DFT results

When silicon carbide(010) surface (Cm) (7.2 Å thick) is calculated with RPBE, the vacuum work function is 4.60 eV. As measured, SiC (phase not stated) has a work function of 3.5 eV (effective Richardson value, thermionic emission).
When N3 Nb1 Ti1 Zr1(010) surface (Imm2) (4.4 Å thick) is calculated with GGA-PBEsol, the vacuum work function is 2.72 eV.
When Cd1 Li1(001) surface (Fd-3m) (11.3 Å thick) is calculated with PBE+D3(BJ), the vacuum work function is 3.35 eV.
We ran r²SCAN on Mo1 Si4 W1(100) surface (Cmmm) (9.0 Å thick) and found that its vacuum work function is 4.24 eV.
We ran GGA-PBE on the (11-20) surface of Ni2Al5 (R-3m) (4.3 Å film) and found that its vacuum work function is 4.41 eV.
When a sheet of CuCrTe2 (P-4m2) (3 layers) is calculated with LDA, the vacuum work function is 4.67 eV.
When the (101) surface plane of tetrataenite (NiFe) (10.3 Å thick) is calculated with GGA-PBE, the vacuum work function is 4.85 eV.
We ran GGA-PBE on Ag1 In1 Sn1(11-20) surface (P3m1) (6.8 Å thick) and found that its vacuum work function is 4.12 eV.
When C2 Ti1 V1(110) surface (P4/mmm) (4.2 Å thick) is calculated with r²SCAN, the vacuum work function is 3.72 eV.
When niobium phosphide(110) surface (I4_1md) (4.7 Å thick) is calculated with GGA-PBEsol, the vacuum work function is 4.70 eV.
When the (010) surface of marcasite FeTe2 (Pnnm) (18.5 Å film) is calculated with WC (remark: doubtful), the vacuum work function is 4.77 eV.
We ran GGA-PBEsol on alpha-chromium(111) surface (7.3 Å thick) and found that its vacuum work function is 4.30 eV. When Cr (bcc, Im-3m) is measured, the work function is 4.6 eV.
When a (100) slab of nickel monosilicide (roughly 8 Å in thickness, outermost Si sites occupied by Ge) is calculated with LDA, the vacuum work function is 4.68 eV.
We ran GGA-PBE on a (111) slab of Ni3 Pt1 (roughly 8 Å in thickness, outermost Pt sites occupied by Ge) and found that its vacuum work function is 4.90 eV.
When the (10-10) surface of Mg5Pb (P-62m) (9.6 Å film) is calculated with LDA, the vacuum work function is 3.61 eV.
We ran PBE+D3(BJ) on a sheet of NbMo2S3Se3 (Cm) (2 layers) (remark: doubtful) and found that its vacuum work function is 5.47 eV.
When α-titanium monoxide(100) surface (C2/m) (9.7 Å thick) is calculated with GGA-PBEsol, the vacuum work function is 2.72 eV. Experimentally, TiO (phase not stated) has a work function of 4.7 eV (photoemission spectroscopy).
We ran GGA-PBEsol on a (10-10) film of ZrN (about 11 Å thick) and found that its vacuum work function is 4.01 eV.
We ran GGA-PBEsol on Li2 Mg1(100) surface (Cmcm) (7.3 Å thick) and found that its vacuum work function is 3.35 eV.
We ran GGA-PBE on Cr1 Pt1 Sb2(10-10) surface (P-3m1) (3.6 Å thick) and found that its vacuum work function is 4.74 eV.
We ran LDA on the (010) surface of Ir3Rh (C2/m) (6.8 Å film) and found that its vacuum work function is 4.62 eV.
When the (11-20) surface of Ba2N (R-3m) (6.0 Å film) is calculated with GGA-PBE, the vacuum work function is 2.12 eV.
When lanthanum hexaboride(111) surface (Pm-3m) (9.5 Å thick) is calculated with RPBE+D3, the vacuum work function is 3.94 eV. Experimentally, the (111) surface of LaB6 (Pm-3m) has a work function of 2.8 eV (single crystal, (111) face, 300 K, field-emission retarding potential).
We ran GGA-PBEsol on silicon incorporated on the antimony sublattice (Si_Sb) in a sheet of aluminum antimonide (1 in every 18 substituted) (remark: doubtful) and found that its vacuum work function is 4.20 eV.
When As1 Cu1 Si1 Zr1(100) surface (P4/nmm) (5.5 Å thick) is calculated with r²SCAN, the vacuum work function is 4.63 eV.
We ran r²SCAN+rVV10 on titanium arsenide(11-20) surface (P6_3/mmc) (7.3 Å thick) and found that its vacuum work function is 4.51 eV.
When Fe1 P1 Ta1(001) surface (Pnma) (13.7 Å thick) is calculated with GGA-PBEsol (remark: doubtful), the vacuum work function is 4.25 eV.
We ran GGA-PBEsol on the (11-20) surface of Co6Cu (R-3m) (3.7 Å film) and found that its vacuum work function is 4.47 eV.
We ran GGA-PBEsol on Nb1 Rh1(110) surface (P4/mmm) (4.0 Å thick) and found that its vacuum work function is 4.28 eV.
When the (110) surface of RuNiAl2 (P4/mmm) (10.5 Å film) is calculated with GGA-PBE, the vacuum work function is 4.93 eV.
When Ru1 Ta2 W1(110) surface (P4/mmm) (4.5 Å thick) is calculated with WC, the vacuum work function is 4.29 eV.
When tetragonal tungsten disilicide(110) surface (I4/mmm) (13.6 Å thick) is calculated with LDA, the vacuum work function is 4.44 eV. In experiments on WSi2 (I4/mmm), the work function is 4.62 eV.